Calculated properties

MoS<sub>3</sub>SeTa in P3m1, biaxial ε<sub>∥</sub> = +1%, (0001) plane by rev-vdW-DF2 => DOS within ~0.2 eV of E<sub>F</sub> 0.449 states/eV per atom
intermetallic MnFe<sub>2</sub>Pd<sub>3</sub>Ni<sub>6</sub> in Pmm2, (001) biaxial strain, ε<sub>∥</sub> = +2.4%, ε<sub>⊥</sub> = 0 by DFT (PBEsol) => calculated energy gap 0.0 eV
BaIn2 in P4/nmm, -1.5% uniaxial strain along [110] by PBE+D3 (remark: doubtful: the k-mesh, or the interpolation on it, may be too coarse) => longitudinal stress in uniaxial tension (+) or compression (−) -0.287 GPa
Na3AuH4O4 in Cm by HSE06@PBE => calculated energy gap 1.4 eV
Ti<sub>2</sub>VTa<sub>2</sub>C<sub>5</sub> (titanium vanadium tantalum carbide) in R-3m by DFT (PBEsol) (remark: without LO-TO splitting) => highest Γ-point phonon frequency 708 cm⁻¹
PbHgBr<sub>4</sub> (lead mercury bromide), 2D sheet by rSCAN => calculated minimum direct energy gap 2.813 eV
simple cubic antimony by DFT (PBE) => V/N 30 Å3/atom [expt.: volume = 31.55 Å³/atom (diffraction)]
ZrPtS<sub>4</sub> (zirconium platinum sulfide) in P2/m by PBE+D3(BJ) => K<sub>0</sub> 42 GPa
Cd<sub>5</sub>Hg<sub>3</sub>S<sub>7</sub>Se in R3m, +3% strain applied along the [0001] axis by PET-OMat-S (machine-learned potential) => E<sub>strain</sub> 4.829 meV per atom, longitudinal stress in uniaxial tension (+) or compression (−) 1.946 GPa
La<sub>2</sub>CoAlO<sub>6</sub> (lanthanum cobalt aluminum oxide) in P4/mmm, pressure: 4 GPa by DFT (PBE) => V/N 11 Å3/atom
CdMg<sub>3</sub>O<sub>4</sub> (cadmium magnesium oxide), 2D sheet by DFT (PBEsol) => electron effective mass 0.53 m₀
FeNi3B3 in Cc by DFT (PBE) => DOS within ~0.4 eV of E<sub>F</sub> 0.579 states/eV per atom, spin polarization P close to the Fermi level -18.48 %, maximum site-projected spin moment 1.232 μB